First-principles data

When neutral Vac(Ti) in TiZrH₄ in C2/m (supercell of 24 atoms) is calculated with GGA-PBEsol (remark: doubtful: the average over energy may be far from the value at the Fermi level itself, and can even change the other way), the density of states within about 0.4 eV of the Fermi energy is 0.290 states/eV per atom.
We ran HSE06@PBE on ZrHfGeSi₃N₈ in Pm and found that its computed bandgap energy is 3.58 eV.
We ran GGA-PBE on neutral Vac(Pd) in PdK₂H₄ in I4/mmm (supercell of 35 atoms) (remark: doubtful: the average over energy may be far from the value at the Fermi level itself, and can even change the other way) and found that its density of states within about 0.4 eV of the Fermi energy is 0.196 states/eV per atom.
We ran GGA-PBE on HfTiCN in R3m and found that its density of states within about 0.4 eV of the Fermi energy is 0.279 states/eV per atom.
When CdZnCl4 in C2/m is calculated with HSE06@PBE, the computed direct band gap is 5.175 eV.
We ran HSEsol on NiCdCl₄ in C2/m and found that its largest on-site spin moment is 1.688 μ_B.
When a sheet of Hf2SnS6 in C2/m (2 layers) is calculated with r2SCAN+D3(BJ), the conduction band minimum below the vacuum level is 5.52 eV.
When NbTaSi in P3m1 is calculated with MACE-MPA-0 (machine-learned potential), the lowest zone-center optical phonon frequency (negative if imaginary) is 94.97 cm⁻¹.
When Ru₂Ti in I4₁/amd is calculated with PET-MAD-S 1.6 (machine-learned potential) (remark: without LO-TO splitting), the highest optical phonon frequency at Γ is 277 cm⁻¹.
We ran SevenNet-0 (machine-learned potential) on ScInLa₂O₆ in R3 (remark: doubtful: the cell and its end members may not have kept one structure) and found that its formation energy referenced to the R3 phases of In₃ScO₆ and La₃ScO₆ is -52.29 meV per atom.
We ran PBE+D3(BJ) on vanadium incorporated on the W sublattice (next to 3 S and 3 Se) in tungsten sulfoselenide (WSeS) in P6̄m2 (25% V-doped) (remark: doubtful: the moment doesn't fit the electron count, so bands are partly filled on this k-mesh) and found that its net μ_spin per cell is 0.840 μ_B and its largest on-site spin moment is 0.792 μ_B.
When Ga₃Al₅Te₂Se₃S₃ in P3m1 is calculated with PBE+D3(BJ), the electron effective mass is 0.58 m_0.
We ran GGA-PBEsol on a thin (110)-oriented layer of lithium iodide (LiI) (approx. thickness 11 Å, Cl instead of the outermost I) and found that its ionization potential is 4.77 eV.
We ran r2SCAN meta-GGA on YScN₂ in P3m1 and found that its computed maximum gap around the Fermi energy is 0.418 eV and its computed energy of the lowest unoccupied state relative to the highest occupied state is 0.418 eV.
When SnNbS₂Se₂ in P3m1 is calculated with optB88-vdW, the density of states within about 0.4 eV of the Fermi energy is 0.392 states/eV per atom.
When the (101̄0) facet of gallium nitride (GaN) (thickness t = 13.9 Å) is calculated with revPBE, the conduction band minimum below the vacuum level is 3.82 eV. In the lab, it shows an electron affinity of 4.06 eV ((10-10) face, scanning tunnelling spectroscopy in vacuum).